Calculated properties

compound  symmetry  system  theory  remark  computed energy band gap [eV]  experiment
Ta2Ru2IrCo3  C2/m  -  HSE06 hybrid DFT  -  0.00  -
Ti3VNiZn  Imm2  -  HSE06 hybrid DFT  doubtful: it relaxed to a cell whose proportions differ from the given one's by over 8%  0.00  -
Ca2FeCo3Si2P2  C2  -  DFT (PBEsol)  -  0.00  -
SnSiO4  Cmmm  +3% shear strain between [001] and [010]  LDA (VWN)  -  2.13  -
Cr2IrRh  P4/mmm  -  MS-PBEl  -  0.00  -
Ta3NbCo4Ge4  P-43m  -  DFT-LDA  -  1.24  -
Ca2In2S5  P-3m1  +1.6% biaxial strain in the (0001) plane  HSE06+D3  -  1.57  -
Hg5SSeTe3  R3m  -  HSE06 hybrid DFT  -  0.00  -
Cd5S2Te3  I-4m2  -  LAK  -  1.05  -
LaPtNiZn  R3m  -  DFT-LDA  -  0.00  -
SnBr2  C2/m  at 8 GPa  LDA (VWN)  -  0.79  SnBr2 (Pnma) at ambient pressure: band gap 3.4 eV
YNaSTe  R3m  -  optPBE-vdW  -  1.25  -
BaSrMo2O8  Pm  -1.6% biaxial strain in the (100) plane  r2SCAN meta-GGA  -  4.34  BaSrMo2O8 (alloy, I41/a): band gap 4.71 eV (nanostructure, UV-visible absorption)
AgAlSnS4  I-4  -  TASK  -  2.67  -
MgCu2S2  P-3m1  -  DD-RSH-CAM  -  2.47  -
Sc2GaN3  I4/mmm  at a pressure of 6 GPa  HSE06 hybrid DFT  -  1.45  -
Ru2Ni4AlGe5  I4/mmm  -  HSE06 hybrid DFT  -  0.00  -
In2NbVO8  P2  -  LAK  -  2.51  -
Ta2PtCu3  R-3m  -  HSEsol  -  0.00  -
L12 ZrPt3  Pm-3m  +0.75% biaxial strain in the (001) plane  MS-B86bl  -  0.00  -
ScPdSn  P63mc  -  HSE06 hybrid DFT  -  0.00  -
Ag3As11  Cm  +2% (001) biaxial strain, out-of-plane dimension fixed  GLLB-SC  -  0.91  -
RbMgSbCl6  P312  -  AM05  -  3.42  -
Al2TeSe4  I4/m  at 1.5 GPa  HSE06 hybrid DFT  -  2.21  -
Au2ZnSiTe4  I-4  -  TPSSh  -  0.50  -
CaAl3Ge  Cm  lattice fixed to that of CaGa3Ge  vdW-DF-cx  -  0.00  -
LaRhAs  I41md  -  r2SCAN meta-GGA  -  0.00  -
BP  Fmm2  -  r2SCAN meta-GGA  -  0.36  BP (F-43m): band gap 2.0 eV (300 K)
Ga4AlBN6  R3  -2% uniaxial strain along [0001]  HSE06 hybrid DFT  -  4.20  -
Ru3Mo3Al2  R32  -  r2SCAN meta-GGA  -  0.00  -
CaAl2S4  R-3m  applied [1-100]–[0001] shear of +4.5%  DFT-LDA  -  1.41  CaAl2S4 (Fddd): optical gap 4.83 eV (at 13 K, by optical absorption, on a single crystal)
NbAl5  P6322  -  PBEsol+SOC  -  0.00  -